HfZrO4 in P-4m2, uniaxially strained by -0.5% along [001]
functional: AM05
volume per atom: 10.9 A^3/atom

TiSnS4 in P-3m1
functional: optB88-vdW
volume per atom: 21.6 A^3/atom

ZnSiN2 in P-6m2, at 6 GPa
functional: r2SCAN+rVV10
volume per atom: 11.0 A^3/atom

In2ScAlN4 in P3m1
functional: PBE
volume per atom: 14.3 A^3/atom

CoIr3Ni2Si3 in P3m1
functional: MACE-MPA-0 (machine-learned potential)
volume per atom: 13.9 A^3/atom

LaZn2 in Imma, at 2 GPa
functional: r²SCAN
volume per atom: 21.2 A^3/atom
experimental value: LaZn2 (Imma) at ambient pressure: volume 23.00 Å³/atom (diffraction)

LiBSiS4 in I-4
functional: SevenNet-l3i5 (machine-learned potential)
volume per atom: 18.6 A^3/atom

ZrSi5N8 in R-3m
functional: MACE-MPA-0 (machine-learned potential)
volume per atom: 9.4 A^3/atom

FeSbS2Te2 in P-6m2
functional: PET-OMat-S (machine-learned potential)
remark: doubtful: it relaxed to a cell whose proportions differ from the given one's by over 8%
volume per atom: 23.3 A^3/atom

AlBN2 in P-4m2, -2.4% biaxial strain in the (001) plane
functional: r²SCAN
volume per atom: 7.8 A^3/atom

Li3N in P6/mmm, (0001) plane strained biaxially by +0.5%
functional: PBEsol
volume per atom: 11.0 A^3/atom
experimental value: unstrained Li3N (P6/mmm): volume 11.36 Å³/atom (diffraction)

SiC in Imm2, -1.5% biaxial strain in the (001) plane
functional: PBE
volume per atom: 10.8 A^3/atom
experimental value: unstrained SiC (24-layer polytype, R3m): volume 10.37 Å³/atom (diffraction)

NbMoAs2 in Pmm2, (010) plane strained biaxially by +2%
functional: PET-OMAD-S (machine-learned potential)
volume per atom: 16.8 A^3/atom

CSi3 in P3m1
functional: LDA
volume per atom: 14.3 A^3/atom

WHf3O8 in Cmmm
functional: PET-OMat-S (machine-learned potential)
volume per atom: 12.6 A^3/atom

Hg3Se2Te in P3m1
functional: LDA
volume per atom: 30.0 A^3/atom